DFT results

[PET-OMat-S (machine-learned potential)] Ir2 Ni1 Se4 (space group C2/m, #12), -0.8% uniaxial strain along [001]: mean atomic volume = 18.7 Å3/atom
[DFT (PBEsol)] BaLaFeTaO6 (space group I-4), -2.4% uniaxial strain along [100]: mean atomic volume = 12.8 Å3/atom
[MACE-MPA-0 (machine-learned potential)] Ru4Cu (space group I4/m): mean atomic volume = 13.5 Å3/atom
[DFT-LDA] strontium peroxide (space group I4/mmm, #139), at 3 GPa: mean atomic volume = 12.7 Å3/atom; vs measured: SrO2 (I4/mmm) at ambient pressure: volume = 13.76 Å³/atom (diffraction)
[rMS-RPBEl] Ag1 Au1 Br6 (space group P312, #149): mean atomic volume = 30.5 Å3/atom
[PBEsol+D3(BJ)] orthorhombic iodine (space group Cmce, #64): mean atomic volume = 35.7 Å3/atom; vs measured: volume = 41.15 Å³/atom (100 K, diffraction)
[HSE06+D3] C2H8N2 (space group P21/c): mean atomic volume = 7.0 Å3/atom; vs measured: volume = 6.74 Å³/atom (296 K, diffraction)
[HSE06 hybrid DFT] Ge1 S3 Sr1 (space group Pm-3m, #221): mean atomic volume = 21.7 Å3/atom
[DFT (PBEsol)] Co1 Ni3 Si8 (space group Cmmm, #65): mean atomic volume = 12.8 Å3/atom
[vdW-DF2] MgTi4Ag2Zn (space group R-3m): mean atomic volume = 18.5 Å3/atom
[GFN1-xTB (tight binding)] titanium carbide (space group P63/mmc, #194), at 2 GPa: mean atomic volume = 10.3 Å3/atom; vs measured: TiC (Fm-3m) at ambient pressure: volume = 10.13 Å³/atom (diffraction)
[MACE-MPA-0 (machine-learned potential)] B1 Ni2 Rh4 Ti2 (space group I4/mmm, #139), +1% uniaxial strain along [110]: mean atomic volume = 13.0 Å3/atom
[rev-vdW-DF2] Re1 S8 Ta1 W2 (space group Cm, #8), +1% uniaxial strain along [001]: mean atomic volume = 18.0 Å3/atom
[DFT (PBEsol)] Ga3In3P2Sb4 (space group Cm): mean atomic volume = 28.3 Å3/atom
[PET-OMat-S (machine-learned potential)] Ba3 Bi1 Na3 Sb2 (space group P-62m, #189): mean atomic volume = 36.7 Å3/atom
[DFT (PBEsol)] Co1 Fe6 Mn1 (space group P4/mmm, #123), +1.5% uniaxial strain along [001]: mean atomic volume = 10.9 Å3/atom